GdRh2P2 (P4/nmm)
functional: r²SCAN
mean atomic volume: 16.1 Å³ per atom

NaCl-type lanthanum nitride
functional: GGA-PBE
heat of formation: -1.27 eV atom⁻¹
experiment: formation enthalpy = -299.4 kJ/mol (298 K)

Pd2TlBi (P4/nmm)
functional: GGA-PBE
heat of formation: -0.05 eV atom⁻¹

IrZrHf (#139)
functional: r²SCAN
mass density: 12.33 g/cm^3
signed distance to the hull of all other phases (positive above): 173 meV per atom
atomization energy per atom: 7.03 eV atom⁻¹
density of states at the Fermi level: 0.69 per eV per atom

CaMg3I8 (P-3m1)
functional: r2SCAN+rVV10
mean atomic volume: 35.6 Å³ per atom

Sc$_{3}$Se$_{2}$Br$_{5}$ (#12)
functional: rev-vdW-DF2
heat of formation: -1.70 eV atom⁻¹

LaN$_2$Pr (P3m1), compare: mixture
functional: RPBE against the same mixture
energy above the competing-phase mixture (RPBE): -15 meV per atom

Au$_{3}$Ho (#139)
functional: GGA-PBE
mean atomic volume: 20.1 Å³ per atom
experiment: Au3Ho (Pmmn): volume = 19.13 Å³/atom (diffraction)

Ni$_{2}$La$_{2}$Sr$_{2}$O$_{7}$ (#12)
functional: r2SCAN+U
heat of formation: -2.74 eV atom⁻¹

K2NaBP2 (C2/m)
functional: r2SCAN+rVV10
computed bandgap energy: 2.11 eV

InNaRb$_{2}$P$_{2}$ (#72)
functional: r²SCAN
net magnetization: 0.00 μ_B/atom

Ra2LaPaO6 (R-3)
functional: r²SCAN
mass density: 8.23 g/cm^3
atomization energy per atom: 6.54 eV atom⁻¹